Simulation summary

crystal, symmetry, system, functional, remark, result, expt.
Mg2HgS2Te, "P3m1, No. 156", -0.5% [0001] uniaxial strain, HSE, -, mean atomic volume 27 A^3/atom, -
Al2Ti2O7 (aluminum titanium oxide), "C2/c, No. 15", +2.25% [001] uniaxial strain, GGA-PBEsol, doubtful, electron effective mass 4.37 m_0, -
Pt4S (platinum sulfide), "P-421c, No. 114", at 10 gigapascals, rMS-RPBEl, -, mean atomic volume 14 A^3/atom, -
MgYAu2, Amm2, -, PET-OMAD-S (machine-learned potential), -, Debye temperature from elastic constants 193.7 K, -
Ba2MnO3, P-3m1, at 8 GPa, GGA-PBEsol, -, largest local magnetic moment (spin contribution) 4.274 Bohr magnetons, -
CuNCO, "P21/m, No. 11", +1.5% biaxial (001) strain at constant perpendicular cell length, HSE06+D3, -, electron effective mass 2.76 m_0, -
C5H3Cl2HgI2As, "C2/c, No. 15", -, r2SCAN+D3(BJ), -, E_form -0.1 eV atom⁻¹, -
CTe2 (carbon ditelluride), "Pbcn, No. 60", -0.8% biaxial strain parallel to (001), r2SCAN+D3(BJ), -, mean atomic volume 35 A^3/atom, -
Ti3HfC3 (titanium hafnium carbide), "Cmcm, No. 63", -, GGA-PBEsol, -, E_form -0.8 eV atom⁻¹, -
intermetallic Ta4Co3, "P6/mmm, No. 191", -, EAM (force field), -, C44 20.41 GPa; Poisson's ratio (Hill) 0.369; polycrystalline P-wave velocity 3.873 km s⁻¹; transverse acoustic velocity vT in polycrystalline form 1.766 km s⁻¹; Debye temperature from elastic constants 240.2 K, -
In2HfZrF10, Cm, on the lattice of In2ZrTiF10, LDA+U, -, calculated Eg 3.2 eV, -
Zr6P3Se4S2, "C2/m, No. 12", -, BEEF-vdW, -, DOS within ~0.4 eV of EF 0.329 states/eV per atom, -
Sc4BiSe3, P2/c, -, r2SCAN+SOC, -, DOS within ~0.4 eV of EF 0.555 states/eV per atom, -
intermetallic TiNi2Pt, "P4/mmm, No. 123", -, r²SCAN, -, mean atomic volume 13 A^3/atom, -
intermetallic Cr4PtPdNi2, "Cmmm, No. 65", at 10 gigapascals, GGA-PBEsol, -, DOS within ~0.2 eV of EF 1.145 states/eV per atom; G_VRH 136.5 GPa; Hill-averaged Young's modulus 355.5 GPa; Poisson's ratio (Hill) 0.302; polycrystalline P-wave velocity 6.530 km s⁻¹; transverse acoustic velocity vT in polycrystalline form 3.476 km s⁻¹, -
NiAs-type magnesium telluride, -, +0.5% [1-100] uniaxial strain, HLE17, -, electron effective mass 0.31 m_0, -
Y3BiO7 (yttrium bismuth oxide), "Cmcm, No. 63", -, LAK, -, calculated minimum direct band gap 2.229 eV, -
Ba2BiSb3S8, Cm, -, MACE-MPA-0+D3(BJ) (machine-learned potential), without LO-TO splitting, top zone-centre optical mode 352 1/cm, -
intermetallic Au5Li4, "I4/mmm, No. 139", -, DFT-LDA, doubtful: it includes the strain energy of another functional's geometry, E_form -0.4 eV atom⁻¹, -
AlPd3WMo2Ge2, "Pm, No. 6", -, HSE, -, calculated Eg 0.0 eV, -
W2Ru7Co, P3m1, -, DFT-LDA, -, net magnetization 0.0 μ_B/atom, -
TaNbNi2Si2 (tantalum niobium nickel silicide), "Pmn21, No. 31", -, mBEEF, -, DOS within ~0.4 eV of EF 0.565 states/eV per atom, -
CaLa2ZrO6 (calcium lanthanum zirconium oxide), "R-3, No. 148", -, HSE, -, calculated minimum direct band gap 5.962 eV; median ħω of optical transitions 10.18 eV, -
SiP (silicon phosphide), "P-3m1, No. 164", -, PBE0, -, calculated Eg 1.5 eV, SiP (Cmc21): band gap = 1.71 eV